Ca6La5InGa18O6S36 [P1]
functional: HSE06 hybrid DFT
magnetic moment per atom: 0.00 Bohr magnetons per atom

hexagonal Ti₃C₂Bi [P6₃/mmc]
functional: r2SCAN+rVV10
calculated VBM–CBM gap: 0.00 eV

monoclinic Mo₂₀FeSi₄₂ [P2]
functional: r2SCAN meta-GGA
energetic preference for ferromagnetism over the lowest-lying alternative ordering: -12.9 meV per magnetic atom

cubic Hf₆Co₁₆Ga₇ [Fm3̄m]
functional: r2SCAN meta-GGA
calculated VBM–CBM gap: 0.00 eV

trigonal Y₅Cu₄Bi₃ [P3̄m1], (011̄3) facet
functional: r2SCAN meta-GGA
surface energy σ: 0.84 J/m^2

trigonal Pt₃Au₃Zn₂Al₄ [P3̄m1], (011̄2) facet
functional: r2SCAN meta-GGA
workfunction: 4.60 eV

triclinic LiZn₆NbMo₁₆O₅₆ [P1]
functional: r2SCAN meta-GGA
heat of formation: -2.01 eV atom⁻¹

tetragonal Ba₂AlB₄O₉Cl [P4₂nm]
functional: HSE06 hybrid DFT
calculated VBM–CBM gap: 5.62 eV

orthorhombic Ca₇Cu₈NiO₁₆ [Fmm2]
functional: r2SCAN+U
heat of formation: -1.88 eV atom⁻¹

monoclinic Li₂Mg₅In₂O₉ [Cm]
functional: G0W0@r2SCAN
calculated smallest vertical QP gap minus fundamental QP gap (G₀W₀ without e–h interaction): 0.17 eV

monoclinic SrMgSi₂O₆ [C2/c]
functional: r2SCAN meta-GGA
volume per atom: 11.5 A^3/atom

Os3As2S4 [P21/c]
functional: r2SCAN meta-GGA
modulus of rigidity (G): 120 GPa
Young's modulus of elasticity: 292 GPa

cubic Th₆Zr₂₁C₂₆ [Fm3̄m]
functional: DFT (PBEsol)
B0: 194 GPa

tetragonal Zr₅Ni₂Sb [I4/mcm]
functional: r2SCAN meta-GGA
volume per atom: 20.0 A^3/atom

chalcopyrite MgSnAs₂, Hᵢ
functional: r2SCAN+rVV10, against HSE06's band edges
deepest defect level measured from the nearest band edge: 0.25 eV
donor level below the CBM: 0.25 eV
acceptor energy level EA measured from the top of the valence band: 1.05 eV
ΔE_form(H_i, q = +1) at the VBM: 0.79 eV

monoclinic La₂HfRuO₆ [P2₁/c]
functional: r2SCAN meta-GGA
modulus of rigidity (G): 58 GPa
Young's modulus of elasticity: 157 GPa

tetragonal Fe₁₂B₄As₃ [P4₂/mmc]
functional: r2SCAN meta-GGA
volume per atom: 11.0 A^3/atom

hexagonal LiYGe [P6̄2m]
functional: r2SCAN meta-GGA
theoretical density: 4.56 g cm⁻³
energy relative to the most stable decomposition products: -88 meV per atom
atomisation energy per atom: 4.01 eV atom⁻¹
density of states at the Fermi energy: 0.04 per eV per atom

Li3CuGaAl3Ge8N16 [P1]
functional: r2SCAN meta-GGA
calculated VBM–CBM gap: 1.62 eV

tetragonal CaCd(SO₄)₂ [I4̄m2]
functional: a hybrid's calculation of manganese's light (HSE06 ΔSCF on r2SCAN+U's structure, scaled to measurement)
Eem(Mn²⁺): 2.59 eV

trigonal Mo₂SeS₃ [P3m1]
functional: HSE06 hybrid DFT
calculated minimum direct band gap: 1.62 eV

trigonal NaSrCaNF₂ [P3m1]
functional: the study of doping limits (r2SCAN, against HSE06's band edges)
EF − EV at the p-type doping limit: 0.81 eV
E_CBM − E_pin for n-type doping: 0.61 eV
lower of the n-type and p-type doping limits: 0.61 eV

In5O5(OH)Cl4 [Cmc21], (010) surface
functional: r2SCAN+rVV10
ionisation potential from a semi-local functional: 8.02 eV
electron affinity (semilocal DFT): 5.52 eV

monoclinic K₂NaLa₂V₃O₁₂ [C2/c]
functional: r2SCAN meta-GGA
theoretical density: 3.81 g cm⁻³
energy relative to the most stable decomposition products: 25 meV per atom
atomisation energy per atom: 5.85 eV atom⁻¹